Measurements on unstrained NaSnN (P63mc) find a = 3.331, c = 10.892 Å (220 K, diffraction). According to GGA-PBEsol, NaSnN (space group P63mc) (-3% uniaxial strain along [0001]) has a unit-cell edge length a of 3.330 angstrom, a c-axis lattice parameter of 10.56 angstrom, a theoretical density of 5.100 g/cm3, an average nearest-neighbour interatomic distance of 2.289 angstrom, a shortest N–X distance (X in the first shell) of 2.198 angstrom and a distance from N to its farthest first-shell neighbor of 2.198 angstrom.

According to GGA-PBEsol, orthorhombic Co2Ni5 (space group Immm) (uniaxial ε_[100] = +2%, ε⊥ = 0) has an average nearest-neighbour interatomic distance of 2.439 angstrom, a shortest Ni–X distance (X in the first shell) of 2.428 angstrom and a distance from Ni to its farthest first-shell neighbor of 2.490 angstrom.

At the GGA-PBE level, orthorhombic HfLaNO2 (space group Pmma) (fixed LaTiNO2 cell) shows an average nearest-neighbour interatomic distance of 2.080 angstrom and a ⟨d⟩ from the Hf site to its 6 NNs of 1.997 angstrom.

At the GGA-PBEsol level, monoclinic ordered In0.75Ga0.25N (space group C2/m) shows a calculated bandgap energy of 0.29 eV.

At the PBE+D3(BJ) level, MoVS2Se2 (space group P-6m2) shows a net magnetic moment μ of 0.11 μB per atom.

At the GGA-PBEsol level, tetragonal Hf2Mg3O9Zr (space group P4/mmm) shows a hole effective mass (harmonic mean over directions) of 1.705 m_0.

When O2Si (P3221) is measured, the volume is 12.54 Å³/atom (diffraction). At the GGA-PBEsol level, α-quartz O2Si (space group P3_221) shows an average volume per atom of 12.8 A^3/atom.

At the GGA-PBEsol level, BaTl2 (space group P63/mmc) shows a unit-cell edge length a of 5.245 angstrom, a c-axis lattice parameter of 8.300 angstrom, a theoretical density of 9.170 g/cm3, an average nearest-neighbour interatomic distance of 3.238 angstrom, a shortest Ba–X distance (X in the first shell) of 3.473 angstrom and a distance from Ba to its farthest first-shell neighbor of 4.150 angstrom.